MACE-MPA-0 (machine-learned potential) run on IrCo14Ni in P4/mmm, neutral Co vacancy (site 5 of 5), 32-atom cell, from the pure elements finished: E_f = 1.75 eV
r²SCAN run on aluminium tetraoxycarbide in Cmc2₁, Ni(Al) (site 2 of 3), 1 of 24 replaced finished: cell spin magnetic moment = 3 μB, maximum spin magnetic moment on a single atom = 1.845 μB
B3LYP run on zircon-type gadolinium orthovanadate, P(O), 1 of 24 replaced (remark: doubtful) finished: computed width of the largest electronic gap close to EF = 1.808 eV
GGA-PBEsol run on PtPd₈As₂ in P1̄, neutral As(Pd) (next to 3 As, 8 Pd and 1 Pt), 33-atom supercell finished: mean density of states in a window of roughly ±0.4 eV centred on EF = 0.641 states/eV per atom
HSE run on TaMo3Se8 in Pm, sheet, 1 layer finished: work function Φ = 5.52 eV
HSE12s run on Cs₂Pt₂NiSe₄ in Fmmm, (110)-oriented surface, slab thickness = 5.7 Å finished: electron affinity (EA) = 3.49 eV
r²SCAN run on TaIr in Pmma, Mn substituting for Ir (site 1 of 2), 1 in 12 finished: mean density of states in a window of roughly ±0.4 eV centred on EF = 0.768 states/eV per atom
r²SCAN run on caesium manganese bromide in P6₃/mmc, (101̄0)-oriented surface, slab thickness = 13.1 Å (remark: not the ground state) finished: surface energy per unit area = 0.11 J m-2
HSE run on MgZn₃W₄O₁₆ in P2, Se(O) (site 8 of 8), 1 of 32 replaced finished: substitution energy E_sub = 4.54 eV
LDA run on niobium(III) nitride in P6̄2m, neutral V(N), nitrogen-rich, 36 atoms/cell (remark: doubtful: it includes the strain energy of another functional's geometry) finished: E_f = 4.09 eV
BEEF-vdW run on SrAl, (112̄0)-cut slab, approximately 9 Å thick, with In on the outermost Al sites finished: computed band gap = 0.00 eV
HSE run on ZnGa5O8 in I-4m2, neutral O vacancy (next to 4 Ga), 28-atom cell finished: mean density of states in a window of roughly ±0.4 eV centred on EF = 0.010 states/eV per atom
r²SCAN run on Mg₄CdZnS₆ in P2/m, Al(Cd), 1 of 4 replaced finished: lattice parameter a = 6.399 angstrom, b-axis length = 3.684 angstrom, unit-cell edge length c = 9.028 angstrom, doped-site bond distance d_avg, averaged over the 6 nearest neighbours = 2.482 angstrom, lattice volume change on a per-atom basis = -0.804 %
HSE run on K₂Li₂PbO₄ in C2/m finished: lattice parameter a = 12.15 angstrom, b-axis length = 3.375 angstrom, unit-cell edge length c = 6.338 angstrom, ρ = 4.959 g/cm^3, avg. NN distance rNN = 2.162 angstrom, angle β between the conventional lattice vectors a and c = 110.6 deg
GGA-PBEsol run on spinel Mg₂VO₄, Li(V), 1 of 4 replaced finished: mean density of states in a window of roughly ±0.4 eV centred on EF = 0.108 states/eV per atom, cell spin magnetic moment = 0.000 μB, maximum spin magnetic moment on a single atom = 0.000 μB
HSE run on Hf7TiIr4 in Cm, far pair (remark: doubtful: it includes the strain energy of another functional's geometry) finished: binding energy Eb of the defect pair (negative for attraction) = -0.475 eV
GGA-PBEsol run on CoNi2Se4 in C2/m, (010) surface, 7.2 Å film finished: computed band gap = 0.00 eV
r²SCAN run on In₃Ga₂Al₂P₇ in R3m, neutral In(Ga) (site 2 of 2), 42-atom supercell finished: average outward displacement of the defect's nearest neighbors = 0.141 angstrom, max. displacement of host atoms = 0.154 angstrom
PET-MAD-S 1.6 (machine-learned potential) run on HfTa5Mo6 in Immm finished: incompressibility = 178 GPa
vdW-DF2 run on Ti2Nb2CN3 in C2/m finished: mean density of states in a window of roughly ±0.4 eV centred on EF = 0.361 states/eV per atom
PBEsol+U run on dilithium cuprate in C2/m finished: maximum spin magnetic moment on a single atom = 0.626 μB [experimental value: Li2CuO2 (orthorhombic Immm): ordered moment 0.96 μB (for Cu, powder neutron diffraction)]
GGA-PBEsol run on Zr₆IrSb₂ in P31m, neutral Zr(Sb), 27-atom host supercell, chemical potentials taken from the elemental phases finished: E_f = 3.05 eV
r²SCAN run on Ca₃Ag₂Zn in P4/mmm, (110)-oriented surface, slab thickness = 10.2 Å finished: mean density of states in a window of roughly ±0.2 eV centred on EF = 0.783 states/eV per atom
r²SCAN run on ScAgSe₂ in P3̄m1, (101̄0)-oriented surface, slab thickness = 13.4 Å finished: surface energy per unit area = 0.59 J m-2